GdScS3 (Pnma) | r2SCANh | a-axis length: 7.051 Å | b: 9.524 Å | cell length c: 6.418 Å; vs expt.: a = 7.036, b = 9.457, c = 6.383 Å (diffraction, on the paper's own axes)